{"formula": "BaAl2", "sg": "Fd-3m", "measured": "a = 8.702 Å", "xc": "r2SCAN meta-GGA", "unit-cell parameter a [Å]": 8.511, "ρ [g/cm³]": 4.122, "mean nearest-neighbor separation [Å]": 3.182}
{"formula": "SnSi₅C₆", "sg": "P3m1, no. 156", "xc": "DFT (PBE)", "m_h* (harmonic average over directions) [m₀]": 0.619}